Within MACE-MPA-0 (machine-learned potential), V2Fe [P-3m1] (remark: without LO-TO splitting) is found to have a highest optical phonon frequency at Γ of 275 cm-1.
rhombohedral ZnGePAs [R3m] (at 2 GPa) was studied in DFT (r2SCAN) (remark: without LO-TO splitting), where its highest optical phonon frequency at Γ equals 390 cm-1.
Within vdW-DF2, monoclinic Cs₂ZrCl₄Br₂ [C2/m] (remark: without LO-TO splitting) is found to have a highest optical phonon frequency at Γ of 282 cm-1.
L12 VRh₃ was studied in DFT-PBEsol (remark: without LO-TO splitting), where its highest optical phonon frequency at Γ equals 234 cm-1.
tetragonal tin silicide Sn₃Si₇ [I4̄m2] was studied in GFN1-xTB (tight binding) (remark: without LO-TO splitting), where its highest optical phonon frequency at Γ equals 435 cm-1.
Within HSEsol, orthorhombic Rh-Pt-Zn compound RhPt₂Zn [Cmmm] (-1.5% biaxial strain in the (001) plane) (remark: without LO-TO splitting) is found to have a highest optical phonon frequency at Γ of 254 cm-1.
2H-ZnS was studied in DFT-PBEsol (remark: without LO-TO splitting), where its highest optical phonon frequency at Γ equals 337 cm-1. Experimentally, ZnS (F-43m) has a highest zone-centre phonon of 278 cm⁻¹ (at 16 K, by Raman scattering).
cubic cesium potassium copper fluoride Cs₂KCuF₆ [Fm3̄m] (-2.4% biaxial strain in the (111) plane) was studied in MACE-MPA-0 (machine-learned potential) (remark: without LO-TO splitting), where its highest optical phonon frequency at Γ equals 457 cm-1.
monoclinic MoSnS₂Se₂ [Pm] was studied in rev-vdW-DF2 (remark: without LO-TO splitting), where its highest optical phonon frequency at Γ equals 373 cm-1.
Within hybrid DFT (HSE06), trigonal Ce₂N₂Se [P3̄m1] (-1% biaxial strain in the (0001) plane) (remark: without LO-TO splitting) is found to have a highest optical phonon frequency at Γ of 490 cm-1.
tetragonal Co-Ni compound CoNi₅ [P4/mmm] (+1.6% uniaxial strain along [110]) was studied in DFT (r2SCAN) (remark: without LO-TO splitting), where its highest optical phonon frequency at Γ equals 295 cm-1.
Within hybrid DFT (HSE06), orthorhombic Ba-Hg-Zn-Ga compound BaHgZn₂Ga [Imm2] (at 2 GPa) (remark: without LO-TO splitting) is found to have a highest optical phonon frequency at Γ of 173 cm-1.